With mBEEF, we obtain for In3AlAsSb3 (P3m1) a mean atomic volume of 31.9 Å3/atom. With rVV10, we obtain for BaBi2O4 (C2/m, no. 12) (+1.2% biaxial strain parallel to (100)) a mean atomic volume of 20.0 Å3/atom. Calculations on Al4N3P (P3m1, no. 156) with HSE06 yield a mean atomic volume of 12.4 Å3/atom. Calculations on KLuO2 (P63/mmc, no. 194) with PBE0 yield a mean atomic volume of 15.4 Å3/atom. Measurements on unstrained GaP (F-43m) find a volume of 20.24 Å³/atom (diffraction). With r2SCAN, we obtain for wurtzite GaP (P63mc) (+1.5% biaxial strain in the (11-20) plane) a mean atomic volume of 20.7 Å3/atom. With r2SCAN, we obtain for SrCo3AlGa (P63/mmc, no. 194) a mean atomic volume of 16.3 Å3/atom. With HISS, we obtain for NbW4 (I4/m, no. 87) a mean atomic volume of 16.1 Å3/atom. Calculations on TaNb2Ti2N5 (P3m1, no. 156) with SevenNet-l3i5 (machine-learned potential) yield a mean atomic volume of 10.7 Å3/atom.